Calculated properties

Crystal  Symmetry  Case  Functional  Remark  Volume [Å^3/atom]  experimental value
Nb₂Ag  I4/mmm  -  AM05  -  17.3  -
Ga₂Se₂Te  I4₁md  -2% [001] uniaxial strain  hybrid DFT (HSE06)  -  29.0  unstrained Ga2Se2Te (I41md): volume = 28.26 Å³/atom (diffraction)
ordered In₀.₅Al₀.₅As₀.₇₅Sb₀.₂₅  Cm  -  DFT (r2SCAN)  -  27.0  -
ordered In₀.₇₅Al₀.₂₅Sb₀.₅As₀.₅  R3m  -  PET-OMat-S (machine-learned potential)  -  31.3  -
GaAl₂Sb₃  I4̄m2  -  PET-OMat-S (machine-learned potential)  -  30.2  -
beta-Ga2O3  C2/m  +1.5% biaxial strain in the (010) plane  DFT (r2SCAN)  -  10.8  unstrained Ga2O3 (C2/m): volume = 10.44 Å³/atom (273 K, diffraction)
B8 BaO  -  -  SG4  -  19.9  -
Nb₆IrPt  Pm3̄  -  vdW-DF-cx  -  16.9  -
ordered SrTi₀.₅Zr₀.₅O₃  C2/m  -  DFT (PBEsol)  -  12.7  -
ordered K₀.₅Na₀.₅AuS  Amm2  -  DFT (PBEsol)  -  25.0  -
La₂Si₃  Imm2  -  rSCAN  -  25.1  -
PtAg₂Cu₃  P2/m  -  HISS  -  14.4  -
ordered Sn₀.₈₇₅Ge₀.₁₂₅  Cm  -  SOGGA  -  32.8  -
ordered Mg₀.₅Zn₀.₅In₂O₄  R3m  -  PET-MAD-S 1.6 (machine-learned potential)  -  12.6  -
ordered Sc₀.₂₅In₀.₅Al₀.₂₅N  Pmm2  -  DFT-LDA  -  10.9  -
AcLuSe₃  Cmcm  -  hybrid DFT (HSE06)  -  28.0  -
CaSc2ZrO6  R-3  -  DFT (r2SCAN)  -  13.4  -
TaCuZn₂  P4/mmm  -  r²SCAN+SOC  -  14.1  -
TiAl  P21/m  -  DFT (PBEsol)  doubtful: it relaxed to a cell whose proportions differ from the given one's by over 8%  15.8  -
Ti2C  P-3m1  -  revTPSS  -  13.0  -
Zr₆Al₂GaC₃  C2/m  under biaxial strain of -1% in the (001) plane  DFT (PBEsol)  -  16.5  -
TiNbMoZn  P4mm  -3% [001] uniaxial strain  DFT (PBEsol)  -  15.4  -
Ti₃Fe₂Ni  P4/mmm  -  DFT (r2SCAN)  -  12.9  -
Zr₈CuRuRh₂  I4/mmm  -  r²SCAN+SOC  -  19.2  -
LiZn₂GaCd  I4̄m2  -  DFT (r2SCAN)  -  19.5  -
CoCr₂SnO₆  R3  -  MACE-MPA-0 (machine-learned potential)  -  11.0  -
TiHfGa6  P4/mmm  -  DFT-LDA  -  15.4  -
KAgTl₂O₂  Cm  -  MACE-MPA-0 (machine-learned potential)  -  23.6  -
LaPd  Cmcm  -  hybrid DFT (HSE06)  -  25.8  -
MoPtAl₂  P4/mmm  under biaxial strain of -1% in the (001) plane  r²SCAN-L  -  14.7  -
TlInS  Cmcm  -  HISS  -  28.4  -
Ca4LaY3Zn4  Cm  -  r²SCAN+SOC  -  28.8  -